First-principles data

| compound | symmetry | case | functional | result | expt. |
|---|---|---|---|---|---|
| L12 ZrRh3 | - | (111) in-plane biaxial strain of +1.2% | r2SCAN | lattice constant a 3.951 Å; density 10.77 g/cm³; mean distance to the nearest neighbour 2.776 Å; shortest distance from Zr to its first shell of neighbours 2.776 Å; longest distance from Zr to its first shell of neighbours 2.812 Å; strain normal to the (111) plane -0.705 % | unstrained ZrRh3 (Pm-3m): a = 3.927 Å |
| Zr3S2Se4 | P-3m1 | - | r2SCAN+D3(BJ) | lattice constant a 3.749 Å; lattice constant c 18.19 Å; density 4.904 g/cm³; mean distance to the nearest neighbour 2.647 Å; shortest distance from S to its first shell of neighbours 2.580 Å; longest distance from S to its first shell of neighbours 2.580 Å | - |